DFT results

[PBEsol] ZnSc2SeS3 in Cm, on the lattice of ZnGa2SeS3 (remark: without LO-TO splitting): top zone-centre optical mode = 399 cm⁻¹
[HSE06] Ti2S2SeTe in P3m1, #156: N(E) within ~0.2 eV of EF = 0.268 states/eV per atom
[HSE06] delafossite CuInO2 in R-3m, #166, uniaxial strain ∥ [11-20]: -0.75%: volume = 14 Å³/atom [experiment: unstrained CuInO2 (R-3m): volume 13.60 Å³/atom (diffraction)]
[r2SCAN] PdIn2 in R-3m, #166: lowest ω_opt(Γ) (< 0 if imaginary) = 65.56 cm⁻¹
[PBEsol] Hf4SnPbAs6 in I-42m, +1.6% biaxial strain in the (100) plane: lowest ω_opt(Γ) (< 0 if imaginary) = 30.62 cm⁻¹
[r2SCAN] SrIr2Si2 in I4/mmm, #139: ρλ product along [001] = 15.75 10⁻¹⁶ Ω m²
[r2SCAN] Cd4S3Se in Pmm2, #25: volumetric mass density = 4.949 g/cm³, mean NN distance = 2.558 Å, unit-cell parameter a = 4.201 Å, lattice parameter b = 8.407 Å, cell length c = 5.936 Å, average of the 4 shortest interatomic distances from the Cd site = 2.573 Å
[r2SCAN] Co2PdPtNi8 in C2/m, #12 (remark: doubtful: the cells may be in different spin or electronic states, so their differences needn't come from the stated change): excess enthalpy over a mechanical mixture of Cmmm CoPdNi4 and Cmmm CoPtNi4 = -1.622 meV atom⁻¹